Computed values

AgCu2Sn in P-6m2, (11-20) facet, 8.1 Å film by r²SCAN (remark: doubtful: the cells may differ in a second way, such as a distortion that only some of them made, so their differences needn't come from the stated change) → work function Φ 3.79 eV
Li2Au5 in C2/m, (100) facet, 9.4 Å film by GGA-PBE → work function Φ 4.15 eV
Ni2Ag3, (100) film, about 8 Å thick, with Au for the outermost Ag by r²SCAN (remark: doubtful) → work function Φ 4.82 eV
Y2Sc2Si3 in P-6m2, (11-20) facet, 7.1 Å film by GGA-PBEsol → work function Φ 3.82 eV
Nb5VN3 in Cm, (010) surface, 13.7 Å film by GGA-PBE → work function Φ 3.82 eV
Ti2Cu in I4/mmm, (100) facet, 4.3 Å film by vdW-DF-C09 → work function Φ 3.22 eV
lautite (CuAsS), (010) facet, 3.8 Å film by r²SCAN → work function Φ 5.14 eV
TiRuNiAl in P4mm, (110) facet, 8.6 Å film by GGA-PBEsol → work function Φ 4.59 eV
VN in P63/mmc, (10-10) surface, 7.1 Å film by r²SCAN → work function Φ 4.28 eV; vs observed: VN (Fm-3m): work function = 2.75 eV (thermionic emission)
SrFe2As2 in I4/mmm, (101) surface, 11.3 Å film by GGA-PBE (remark: doubtful) → work function Φ 4.32 eV
TaNbN2 in P-6m2, (11-20) facet, 8.9 Å film by GGA-PBE → work function Φ 4.27 eV
platinum digermanide (PtGe2) in Pnnm, (010) facet, 9.3 Å film by GGA-PBEsol → work function Φ 4.71 eV
delta-WN in P-6m2, (11-20) surface, 7.1 Å film by DFT-LDA → work function Φ 4.56 eV; vs observed: WN (phase not stated): work function = 5 eV (capacitor top electrode material)
Ti2CN in P4/mmm, (110) facet, 10.6 Å film by DFT-LDA → work function Φ 3.81 eV
AgCu2 in P-3m1, (10-10) facet, 4.7 Å film by DFT-LDA → work function Φ 4.93 eV
CaGa2 in P63/mmc, (10-10) facet, 15.7 Å film by DFT-LDA → work function Φ 4.64 eV
RhAuPb4 in I422, (100) surface, 14.2 Å film by GGA-PBEsol → work function Φ 3.77 eV
L21 TiAlRu2, (110) facet, 8.5 Å film by r²SCAN → work function Φ 4.61 eV
HfNb3N4 in Imm2, (100) facet, 4.5 Å film by GGA-PBE → work function Φ 3.88 eV
Rb2SbCl6, (111)-oriented film, about 12 Å thick, with K for the outermost Rb by GGA-PBEsol → work function Φ 5.42 eV
TaMoS4, Sb_Mo in a sheet, 25% Sb by GGA-PBE → work function Φ 5.80 eV
WVN2 in P-3m1, (10-10) facet, 9.7 Å film by GGA-PBE → work function Φ 4.38 eV
PtNiZn2 in Pmmm, (110) surface, 10.7 Å film by optB88-vdW → work function Φ 5.13 eV
PtNiGeSi in Pmn21, (100) facet, 5.3 Å film by r²SCAN → work function Φ 4.74 eV
NbW in Cmme, (010) facet, 9.1 Å film by GGA-PBEsol → work function Φ 4.36 eV
MnFeSSe in Pmm2, sheet, 1 layer by r²SCAN (remark: doubtful) → work function Φ 4.84 eV
palladium diselenide (PdSe2) in Pa-3, (001) facet, 9.2 Å film by DFT-LDA → work function Φ 4.99 eV; vs observed: PdSe2 (puckered pentagonal layered, Pbca): work function = 4.88 eV (film, 20 layers, Kelvin probe force microscopy)
HfTiN2 in P-6m2, (11-20) facet, 9.1 Å film by GGA-PBEsol → work function Φ 3.89 eV
HfTi2N3 in P-3m1, (10-10) surface, 10.6 Å film by DFT-LDA → work function Φ 3.87 eV
tetragonal rutile vanadium(IV) oxide, (100) facet, 6.8 Å film by revPBE → work function Φ 5.41 eV; vs observed: VO2 (P21/c): work function = 4.81 eV
Mg3Au in P63/mmc, (0001) surface, 17.1 Å film by GGA-PBE → work function Φ 3.30 eV
ZrTi4N5 in C2/m, (100) facet, 4.4 Å film by r²SCAN → work function Φ 4.09 eV